With PBE+D3, we obtain for the (110) surface of tetragonal SiS2 (I-42d) (13.4 Å film) (remark: doubtful: it includes the strain energy of another functional's geometry) a surface energy of 0.70 J/m².
With HSE06, we obtain for MnS₂Zn (P4/mmm) a theoretical band gap of 0.00 eV.
Calculations on a free-standing 2D crystal of Nb₂PdS₆ (C2/m) (1 layer) with r2SCAN+D3(BJ) yield a formation energy of -0.94 eV per atom.
Calculations on ordered W₀.₂₅Mo₀.₇₅C (Imm2) with rev-vdW-DF2 (remark: doubtful: it includes the strain energy of another functional's geometry) yield a formation energy of -0.23 eV per atom.
In experiments on Sr2CuO3 (Immm), the volume is 14.54 Å³/atom (diffraction). With r²SCAN, we obtain for Sr2CuO3 (Immm) a volume of 14.5 Å³ per atom.
With r²SCAN, we obtain for Mg2BiSb3O12 (Cmm2) a bulk modulus of 174 GPa.
Calculations on the V_Si⁰ defect (site 1 of 2) in GeN₄Si₂ (Cc) (28-atom cell, from the pure elements) with SCAN (remark: doubtful: it includes the strain energy of another functional's geometry) yield a formation energy of 9.84 eV.
Experimentally, Pt (Fm-3m) has a work function of 5.65 eV (thermionic). With PBEsol, we obtain for the (001) surface of Pt (Fm-3m) (3.9 Å film) a work function of 5.87 eV.
In the lab, Mo0.5W0.5Se2 (monolayer, P63/mmc) shows an optical gap of 1.63 eV (monolayer, 12 K, photoluminescence). With GFN1-xTB (tight binding), we obtain for a neutral Se vacancy (next to 3 Mo) in WMoSe4 (P-6m2) (24-atom cell) (remark: doubtful: it relaxed to a cell whose proportions differ from the given one's by over 8%) a theoretical widest gap near the Fermi level of 0.284 eV and a theoretical gap between filled and empty levels of 0.284 eV.
With PET-OMat-S (machine-learned potential), we obtain for the CoGeNiSi (110) surface (Pmm2) (8.9 Å film) (remark: doubtful) a surface energy of 0.95 J/m².
Calculations on 1T-GeI₂ with rev-vdW-DF2 (remark: doubtful) yield a hole mass (harmonic mean over directions) of 0.800 m_e.
With HSE06@PBE, we obtain for the (10-10) surface of Li2HfF6 (P-31m) (17.2 Å film) a theoretical band gap of 9.74 eV.